{"compound": "ordered Si₀.₅Ge₀.₅", "space_group": "Imm2, #44", "method": "GGA-PBEsol", "average volume per atom [A^3/atom]": 21.3}
{"compound": "Hg3ZnSe2S2", "space_group": "Pm", "method": "PET-MAD-S 1.6 (machine-learned potential)", "average volume per atom [A^3/atom]": 26.1}
{"compound": "La1 Na1 O2", "space_group": "R-3m, #166", "method": "PBE+D3(BJ)", "average volume per atom [A^3/atom]": 16.0}
{"compound": "F1 O7 Sb3", "space_group": "Cmmm, #65", "method": "SevenNet-0 (machine-learned potential)", "average volume per atom [A^3/atom]": 12.4}
{"compound": "Ag3 Bi1 In2 O6", "space_group": "C2/m, #12", "method": "r2SCAN+rVV10", "average volume per atom [A^3/atom]": 15.6}
{"compound": "MgCuCr4Se8", "space_group": "F-43m", "method": "PET-OMat-S (machine-learned potential)", "average volume per atom [A^3/atom]": 21.2}
{"compound": "C1 Ge3 Si4", "space_group": "P-43m, #215", "method": "GFN1-xTB (tight binding)", "average volume per atom [A^3/atom]": 19.5}
{"compound": "C1 Si3", "space_group": "Imm2, #44", "method": "Tersoff (force field)", "average volume per atom [A^3/atom]": 14.3}
{"compound": "Li2LuIn", "space_group": "Fm-3m", "method": "SevenNet-l3i5 (machine-learned potential)", "average volume per atom [A^3/atom]": 19.4}
{"compound": "Pb1 S2 Se2 Sn7 Te4", "space_group": "P1, #1", "method": "r²SCAN", "average volume per atom [A^3/atom]": 29.9}
{"compound": "Nb1 O8 Ta1 Y2", "space_group": "P-1, #2", "method": "SevenNet-0+D3(BJ) (machine-learned potential)", "average volume per atom [A^3/atom]": 13.3}
{"compound": "Na1 Pb1 Pd1", "space_group": "Fmmm, #69", "method": "PET-OMat-S (machine-learned potential)", "average volume per atom [A^3/atom]": 23.0}
{"compound": "chalcopyrite CuAlTe₂", "method": "PET-OMat-S+D3(BJ) (machine-learned potential)", "average volume per atom [A^3/atom]": 26.8}
{"compound": "Al1 As2 Ga2 P1", "space_group": "I-4m2, #119", "method": "PET-OMat-S (machine-learned potential)", "average volume per atom [A^3/atom]": 22.7}
{"compound": "ScAgBr4", "space_group": "P2/m", "method": "PBE+D3(BJ)", "average volume per atom [A^3/atom]": 28.2}
{"compound": "Al2 Cd1 Ga2 Mg1 O8", "space_group": "Imm2, #44", "method": "SevenNet-0 (machine-learned potential)", "average volume per atom [A^3/atom]": 10.8}
{"compound": "ordered Al₀.₇₅In₀.₂₅", "space_group": "I4/mmm, #139", "method": "GGA-PBEsol", "average volume per atom [A^3/atom]": 18.6}
{"compound": "O3-KCrS₂", "method": "GGA-PBE", "average volume per atom [A^3/atom]": 20.6, "experimental value": "volume 19.99 Å³/atom (diffraction)"}
{"compound": "TiCo5In2N2", "space_group": "I4/mmm", "method": "SevenNet-l3i5 (machine-learned potential)", "average volume per atom [A^3/atom]": 11.9}
{"compound": "ordered Hf₀.₅Ti₀.₅O₂", "space_group": "Pmn2₁, #31", "method": "GGA-PBEsol", "average volume per atom [A^3/atom]": 18.7}
{"compound": "Ge5 Pb1 Si3 Sn1", "space_group": "Cm, #8", "method": "r²SCAN", "average volume per atom [A^3/atom]": 24.4}
{"compound": "Cd1 O1", "space_group": "Fm-3m, #225", "method": "GGA-PBE", "average volume per atom [A^3/atom]": 13.7, "experimental value": "volume 12.94 Å³/atom (diffraction)"}
{"compound": "Br3 Cl3 Cs2 Sn1", "space_group": "Fmm2, #42", "method": "PET-OMat-S (machine-learned potential)", "average volume per atom [A^3/atom]": 37.3}
{"compound": "A-type Sc₂O₃", "method": "MACE-MPA-0 (machine-learned potential)", "average volume per atom [A^3/atom]": 11.3, "experimental value": "Sc2O3 (Ia-3): volume 11.89 Å³/atom (296 K, diffraction)"}
{"compound": "Mo1 Se1 Te1", "space_group": "P6₃mc, #186", "method": "LDA", "average volume per atom [A^3/atom]": 21.4}
{"compound": "antiperovskite Sr3PbO", "space_group": "Pm-3m", "method": "GGA-PBEsol", "average volume per atom [A^3/atom]": 26.9, "experimental value": "volume 27.32 Å³/atom (diffraction)"}
{"compound": "TiPdZn2", "space_group": "P4/mmm", "method": "PET-OMat-S (machine-learned potential)", "average volume per atom [A^3/atom]": 15.1}
{"compound": "Co3 Fe2", "space_group": "C2/m, #12", "method": "MEAM (force field)", "average volume per atom [A^3/atom]": 11.4}
{"compound": "Ag2 Na1 P2 Sc1", "space_group": "P-62m, #189", "method": "GGA-PBE", "average volume per atom [A^3/atom]": 18.4}
{"compound": "Al1 P1", "space_group": "R-3m, #166", "method": "PET-OMAD-S (machine-learned potential)", "average volume per atom [A^3/atom]": 21.0}
{"compound": "MgCd4ZnSe5S", "space_group": "Pm", "method": "LDA", "average volume per atom [A^3/atom]": 25.4}
{"compound": "Mo1 N2 Ta1", "space_group": "P-3m1, #164", "method": "PET-OMAD-S (machine-learned potential)", "average volume per atom [A^3/atom]": 10.2}